Simulation summary

When SrAg2PbCl6 (R-3, no. 148) (-0.75% uniaxial strain parallel to [1-100]) is calculated with PBEsol (remark: without LO-TO splitting), the highest Γ-point phonon frequency is 227 cm^-1.
We ran HSE06 on δ-Pd2Al3 (at 1.5 GPa) (remark: without LO-TO splitting) and found that its highest Γ-point phonon frequency is 341 cm^-1.
We ran MACE-MPA-0 (machine-learned potential) on Hf3Si4C7 (R3m, no. 160) (remark: without LO-TO splitting) and found that its highest Γ-point phonon frequency is 771 cm^-1.
When infinite-layer SrCuO2 is calculated with PET-OMAD-S (machine-learned potential) (remark: without LO-TO splitting), the highest Γ-point phonon frequency is 507 cm^-1. Measurements on SrCuO2 (Cmcm) find a highest zone-centre phonon of 580 cm⁻¹ (single crystal, polarized far-infrared reflectivity fit).
When CsZnSbCl6 (P312, no. 149) is calculated with PBEsol (remark: without LO-TO splitting), the highest Γ-point phonon frequency is 254 cm^-1.
We ran SevenNet-l3i5 (machine-learned potential) on SrLaAg2Sb2 (P-3m1, no. 164) (remark: without LO-TO splitting) and found that its highest Γ-point phonon frequency is 140 cm^-1.
We ran LDA on SO2 (Aea2) (at 1 GPa) (remark: without LO-TO splitting) and found that its highest Γ-point phonon frequency is 1223 cm^-1. As measured, SO2 (Aea2) at ambient pressure has a highest zone-centre phonon of 1322 cm⁻¹ (infrared absorption).
When InGeS3 (C2/m, no. 12) (under biaxial strain of -3% in the (001) plane, other dimensions fixed) is calculated with rVV10 (remark: without LO-TO splitting), the highest Γ-point phonon frequency is 411 cm^-1.